{"compound": "orthorhombic BaScAgS2Se", "space_group": "Cmcm", "system": "at 1 GPa", "method": "DD-PBE0", "calculated smallest direct gap [eV]": 2.110}
{"compound": "ZrGeO4", "space_group": "Cmmm", "method": "DFT-HSE06", "calculated smallest direct gap [eV]": 3.131}
{"compound": "In5AlP4Sb2", "space_group": "P3m1", "system": "+1.5% uniaxial strain along [1-100], other dimensions held", "method": "PBE0", "remark": "doubtful", "calculated smallest direct gap [eV]": 0.426}
{"compound": "Rb2SrSnS4", "space_group": "I-42m", "system": "on the lattice of K2SrSnS4", "method": "DFT-r2SCAN", "calculated smallest direct gap [eV]": 2.910}
{"compound": "NaIF6", "space_group": "R-3", "method": "DFT-HSE06", "remark": "doubtful: it relaxed to a cell whose proportions differ from the given one's by over 8%", "calculated smallest direct gap [eV]": 5.458}
{"compound": "rhombohedral LaAlO3", "space_group": "R-3c", "observed": "band gap = 5.6 eV (single crystal, optical measurement)", "method": "MN15-L", "calculated smallest direct gap [eV]": 4.394}
{"compound": "orthorhombic Na2GaI3", "space_group": "Immm", "method": "PBEsol0", "calculated smallest direct gap [eV]": 3.909}
{"compound": "tetragonal Sr2STe", "space_group": "P4/mmm", "system": "on the lattice of Ba2STe", "method": "DFT-HSE06", "calculated smallest direct gap [eV]": 3.073}
{"compound": "InPS4", "space_group": "I-4", "system": "+0.5% uniaxial strain along [001]", "observed": "unstrained InPS4 (I-4): band gap = 3.44 eV", "method": "DD-RSH-CAM", "calculated smallest direct gap [eV]": 4.152}
{"compound": "tetragonal LiAlS2", "space_group": "I-42d", "method": "DD-PBE0", "calculated smallest direct gap [eV]": 5.292}
{"compound": "MgCu2S2", "space_group": "R-3m", "method": "DFT-HSE06", "calculated smallest direct gap [eV]": 1.992}
{"compound": "rhombohedral KInCl3", "space_group": "R3", "method": "DFT-PBEsol", "calculated smallest direct gap [eV]": 2.257}
{"compound": "Al5PAsSb3", "space_group": "R3m", "method": "AM05", "calculated smallest direct gap [eV]": 0.340}
{"compound": "CsAcSe2", "space_group": "P63/mmc", "system": "+1.6% biaxial strain in the (11-20) plane", "method": "DFT-HSE06", "calculated smallest direct gap [eV]": 3.462}
{"compound": "monoclinic Bi2OTe2", "space_group": "C2/m", "method": "DD-r²SCANH", "calculated smallest direct gap [eV]": 0.856}
{"compound": "monoclinic SnBr2", "space_group": "C2/m", "system": "on the lattice of SnCl2", "observed": "unstrained SnBr2 (Pnma): band gap = 3.5 eV (single crystal, 300 K, optical absorption)", "method": "mTASK", "calculated smallest direct gap [eV]": 2.770}
{"compound": "α-CuInSe2", "observed": "band gap = 1.04 eV (298 K)", "method": "DFT-HSE06", "calculated smallest direct gap [eV]": 0.852}
{"compound": "4H-SiC", "system": "at 10 GPa", "observed": "SiC (3C, F-43m) at ambient pressure: smallest direct gap = 6.0 eV (298 K)", "method": "DFT-PBEsol", "calculated smallest direct gap [eV]": 3.252}
{"compound": "trigonal Cd6S2Se3Te", "space_group": "P3m1", "method": "PBE0", "calculated smallest direct gap [eV]": 1.486}
{"compound": "tetragonal CdTe", "space_group": "P42/mnm", "observed": "CdTe (zincblende, F-43m): band gap = 1.49 eV (298 K, direct)", "method": "TASK", "calculated smallest direct gap [eV]": 2.062}
{"compound": "hexagonal KGaSi", "space_group": "P63/mmc", "method": "WC", "calculated smallest direct gap [eV]": 0.656}
{"compound": "monoclinic YIn2AlN4", "space_group": "Pm", "method": "DFT-HSE06", "calculated smallest direct gap [eV]": 2.014}
{"compound": "tetragonal HgZn4Te5", "space_group": "I-4m2", "method": "DFT-HSE06", "calculated smallest direct gap [eV]": 1.532}
{"compound": "KTiO3", "space_group": "C2/m", "method": "DFT-HSE06", "calculated smallest direct gap [eV]": 3.555}
{"compound": "CsRbO2", "space_group": "Imm2", "method": "mBJ", "calculated smallest direct gap [eV]": 4.330}
{"compound": "tetragonal KCdP", "space_group": "P4/nmm", "method": "DFT-PBEsol", "calculated smallest direct gap [eV]": 0.611}
{"compound": "rhombohedral NaBiHf2O6", "space_group": "R3", "system": "+3% uniaxial strain along [11-20], other dimensions held", "method": "r²SCANh", "calculated smallest direct gap [eV]": 4.529}
{"compound": "rhombohedral Ga2Al5Sb7", "space_group": "R3m", "method": "DFT-PBEsol", "calculated smallest direct gap [eV]": 0.604}
{"compound": "orthorhombic Cd3BeSeTe3", "space_group": "Pmm2", "system": "on the lattice of Hg3BeSeTe3", "method": "ωB97X", "calculated smallest direct gap [eV]": 5.805}
{"compound": "trigonal SnGeSiO6", "space_group": "P312", "method": "GW (G0W0@PBEsol)", "calculated smallest direct gap [eV]": 4.603}
{"compound": "rhombohedral PtN2O2", "space_group": "R-3m", "system": "+3% biaxial strain in the (0001) plane", "method": "PBEsol0", "calculated smallest direct gap [eV]": 4.346}
{"compound": "pyrochlore Lu2Ti2O7", "space_group": "Fd-3m", "system": "+1% uniaxial strain along [001]", "method": "DD-RSH-CAM", "calculated smallest direct gap [eV]": 5.474}